{"formula": "FeCrTi₂", "sg": "P4/mmm", "case": "in the V₂CrFe lattice", "xc": "TPSS", "calculated Eg [eV]": 0.00}
{"formula": "TaBiCs₄Cl₁₂", "sg": "R-3m", "case": "+1% (0001) biaxial strain", "xc": "WC", "calculated Eg [eV]": 1.09}
{"formula": "ZrSSe", "sg": "P-3m1", "case": "at 2 GPa", "xc": "LDA", "calculated Eg [eV]": 0.00, "measured": "ZrSSe (P-3m1): band gap = 1.46 eV (single crystal, n-type, approximate)"}
{"formula": "CuNa₂LiSe₂", "sg": "P-6m2", "xc": "HSEsol", "calculated Eg [eV]": 1.47}
{"formula": "ReWTe₄", "sg": "P-6m2", "case": "at 3 GPa", "xc": "LDA", "calculated Eg [eV]": 0.00}
{"formula": "Al₇Ru₂Nb₃", "sg": "Fmmm", "case": "-1.5% (100) biaxial strain, out-of-plane dimension fixed", "xc": "SCAN", "calculated Eg [eV]": 0.00}
{"formula": "TiS₃", "sg": "P2₁/m", "xc": "GW (G0W0@PBE)", "remark": "doubtful: the step to a band edge, which was taken from another method's bands, may not hold here", "calculated Eg [eV]": 0.89, "measured": "optical gap = 1.07 eV (at an unstated temperature, from the photocurrent's spectrum, on interconnected ribbons)"}
{"formula": "Zr6CN3", "sg": "R3", "case": "+2.25% uniaxial strain along [0001]", "xc": "PBE", "calculated Eg [eV]": 0.00}
{"formula": "Mg₂BaP₂", "sg": "P-3m1", "xc": "optB88-vdW", "remark": "doubtful: the cell isn't fully relaxed", "calculated Eg [eV]": 1.19}
{"formula": "MgLaLuO4", "sg": "I4mm", "xc": "r²SCAN", "calculated Eg [eV]": 3.38}
{"formula": "ordered W₀.₅Mo₀.₅S₂", "case": "2D slab, -0.75% equibiaxial in-plane strain", "xc": "HSE06", "calculated Eg [eV]": 2.33}
{"formula": "Hf₂BiKO₆", "sg": "Amm2", "xc": "HSE06", "calculated Eg [eV]": 4.95}
{"formula": "ordered In₀.₅Ga₁.₅O₃", "sg": "Cm", "case": "uniaxial strain ε = -2% along [100]", "xc": "HSE06@PBE", "calculated Eg [eV]": 3.33, "measured": "In0.5Ga1.5O3 (alloy): band gap = 4.55 eV (film)"}
{"formula": "Cu₂Sb₂Se₅", "case": "2D slab, -1% equibiaxial in-plane strain", "xc": "PBE", "calculated Eg [eV]": 0.00}
{"formula": "Ta₂O₅", "sg": "Cmmm", "case": "+1.6% (001) biaxial strain", "xc": "HSE06@PBE", "calculated Eg [eV]": 3.96, "measured": "unstrained Ta2O5 (phase not stated): band gap = 4.0 eV (approximate)"}
{"formula": "NiCoF₄", "sg": "Cmmm", "xc": "PBE", "calculated Eg [eV]": 0.56}
{"formula": "NbW2Mo", "sg": "Cmm2", "case": "-2% biaxial strain in the (010) plane", "xc": "PBEsol", "calculated Eg [eV]": 0.00}
{"formula": "ordered Si₀.₅Ge₂.₅N₄", "sg": "Pm", "case": "+0.75% (010) biaxial strain", "xc": "r²SCAN", "calculated Eg [eV]": 2.83}
{"formula": "Ti₂CaBaO₆", "sg": "Fm-3m", "xc": "PBE0", "calculated Eg [eV]": 3.99}
{"formula": "h-BN", "sg": "P6₃/mmc", "xc": "GW (G0W0@PBE)", "calculated Eg [eV]": 4.88, "measured": "band gap = 6.4 eV (hexagonal, approximate)"}
{"formula": "rock-salt InN", "sg": "Fm-3m", "xc": "revPBE", "calculated Eg [eV]": 0.00, "measured": "InN (phase not stated): band gap = 0.7 eV (approximate, revised value)"}
{"formula": "Cu₃VTi₂", "sg": "P3m1", "case": "at 15 GPa", "xc": "r²SCAN", "calculated Eg [eV]": 0.00}
{"formula": "Ag₃Au", "sg": "Pmmn", "case": "uniaxial strain ε = +2.4% along [010]", "xc": "revPBE+D3(BJ)", "calculated Eg [eV]": 0.00}
{"formula": "HgZnSSe", "sg": "Pmm2", "xc": "HSE06", "calculated Eg [eV]": 1.08}